We ran r2SCAN meta-GGA on YBe2 (P6/mmm, #191) and found that its mass density is 3.51 g cm⁻³, its decomposition energy ΔEd (compound minus competing phases) is 184 meV per atom, its cohesive energy (E_coh) is 3.86 eV/atom and its D(EF) is 0.81 per eV per atom. We ran r2SCAN, against HSE06's band edges on an interstitial H atom (H_i) in Li3InO3 (R-3, #148) and found that its donor level of interstitial hydrogen below the conduction-band minimum is 0.12 eV, its acceptor level above the VBM is 4.65 eV and its ionisation energy of the defect's deepest level with respect to the closer band edge is 0.12 eV. When Al3SiCN3 (P3m1, #156) is calculated with r2SCAN meta-GGA, the magnetic moment per atom is 0.0 Bohr magnetons per atom. When a Ba2ZnAs2(100) slab (Ibam, #72) is calculated with r2SCAN+rVV10, the E_vac − E_VBM (slab's XC functional) is 2.84 eV and the χ (same functional as the slab calculation) is 1.97 eV. When a distrontium zinc disilicate(001) slab (P-42_1m, #113) is calculated with r2SCAN meta-GGA, the ionization energy is 3.0 eV. When ZrGa3 (Pm-3m) is calculated with r2SCAN meta-GGA, the magnetic moment per atom is 0.0 Bohr magnetons per atom. We ran r2SCAN meta-GGA on CdB2O4 (P63) and found that its formation energy per atom is -2.3 eV/atom. In the lab, Zr3N4 (I-43d) shows a volume of 10.94 Å³/atom (diffraction). We ran r2SCAN meta-GGA on Zr3N4 (P2/m) and found that its volume per atom is 15 Å³/atom. We ran PBEsol on AlN: AlN with 1 C added, and 1 Al and 2 N removed, in charge state +1, structure bebcb9 and found that its E − E_initial is -1.30 eV. When KW4P5 (P63/mmc) is calculated with GGA-PBE, the magnetic moment per atom is 0.0 Bohr magnetons per atom. We ran r2SCAN+rVV10 on a CdCl2-type cadmium(II) bromide(01-18) slab (R-3m, #166) and found that its surface energy is 0.2 J m-2. We ran r2SCAN meta-GGA on Na2MgCl4 (Pbam, #55) and found that its hole polaron level above the VBM is 2.95 eV and its STH binding energy is 1.03 eV.